Formula, Space group, Case, Theory, Remark, Result, lab value
orthorhombic magnesium silicon nitride, -, uniaxial strain ε = -1.2% along [100], DFT (r2SCAN), -, lowest optical phonon frequency at Γ (imaginary shown as negative) 223.8 1/cm; ε∞ (isotropic average) 4.073; direction-averaged n(0) 2.018, -
Ti₃Ga₅, "Pmmm, #47", -, DFT (r2SCAN), -, volume per atom 15.4 Å³ per atom, -
lithium hydrogen selenide, "Cc, #9", uniaxial strain ε = -1.6% along [001], DFT (r2SCAN), without LO-TO splitting, top zone-centre optical mode 2365 1/cm, -
BaMgS2O8, R-3, -, SevenNet-0+D3(BJ) (machine-learned potential), -, arithmetic mean of the Voigt and Reuss shear moduli 34.95 GPa; E_Hill 86.74 GPa; elastic modulus C11 114.9 GPa; elastic modulus C12 31.96 GPa; elastic modulus C13 37.84 GPa; elastic modulus C33 68.98 GPa, -
MgHgSn₂P₄, "I-4, #82", uniaxial strain ε = +1.6% along [001], DFT (r2SCAN), -, lowest optical phonon frequency at Γ (imaginary shown as negative) 52.77 1/cm, -
TiTa₄Mo, "C2/m, #12", uniaxial strain ε = +1.5% along [100], hybrid DFT (HSE06), -, calculated bandgap 0.00 eV, -
BaSr₂Cd₂O₅, "C2/m, #12", -, MACE-MPA-0+D3(BJ) (machine-learned potential), -, formation enthalpy -2.20 eV/atom, -
K2NiF4-type Rb2MgF4, I4/mmm, -, DFT-LDA, -, volume per atom 15.2 Å³ per atom, -
Hg₃ZnSe₄, "I-42m, #121", -, DFT-LDA, -, volume per atom 26.4 Å³ per atom, -
Li₃Ag, "Cmmm, #65", -, DFT-LDA, -, volume per atom 15.4 Å³ per atom, -
ZrSn₂Se₄Te₂, "P3m1, #156", -, HSE06+D3(BJ), -, calculated bandgap 0.00 eV, -
cubic calcium metagermanate perovskite, -, -, HISS, without LO-TO splitting, top zone-centre optical mode 743 1/cm, -
Mg₂NiZn₃, "R-3m, #166", -, PET-OMat-S (machine-learned potential), -, formation enthalpy -0.25 eV/atom, -
GaAl4P2As3, I-4m2, +0.75% uniaxial strain along [110], DFT (PBEsol), -, static εr 11.6, -
KTl₂Br₃, "Immm, #71", -, DFT (r2SCAN), -, lattice parameter a 4.699 angstrom; unit-cell edge length b 6.653 angstrom; unit cell dimension c 14.18 angstrom; volumetric mass density 5.153 g/cm3; average nearest-neighbor distance 3.309 angstrom; mean separation ⟨d⟩ between thallium and its 6 closest neighbors 3.344 angstrom, -
Se, C2/m, at 1 GPa, PET-OMat-S+D3(BJ) (machine-learned potential), -, volume per atom 25.6 Å³ per atom, "Se (P21/c) at ambient pressure: volume = 29.25 Å³/atom (150 K, diffraction)"
InB₃Sb₄, "Cm, #8", -, hybrid DFT (HSE06), -, volume per atom 21.5 Å³ per atom, -
Sc₂AlN₃, "I4/mmm, #139", -, TM, -, volume per atom 10.5 Å³ per atom, -
Cs2Rb4OTe2, C2/m, -, DFT (PBEsol), -, calculated bandgap 1.52 eV, -
Ba₂FeAgO₆, "Fm-3m, #225", -, DFT (r2SCAN), not the ground state, volume per atom 13.1 Å³ per atom, -
CaBi₂SnO₆, "R3, #146", uniaxial strain ε = +1% along [11-20], DFT (PBEsol), -, energy difference ΔE with respect to the unstrained lattice 0.364 meV/atom; applied uniaxial stress (σ > 0 for tension) 0.812 GPa, -
Rb₂NaAuO, "P4/mmm, #123", -, DFT (PBEsol), -, electron effective mass 0.33 m_0, -
Sr2AuP, R3m, -, DFT (PBEsol), doubtful, direction-averaged hole mass mh (harmonic mean) 1.571 m_0, -
HfZrMoRh, "P4mm, #99", -, SCAN, -, DOS within ~0.2 eV of EF 0.805 states/eV per atom; mean Fermi speed 3.412 10⁵ m/s, -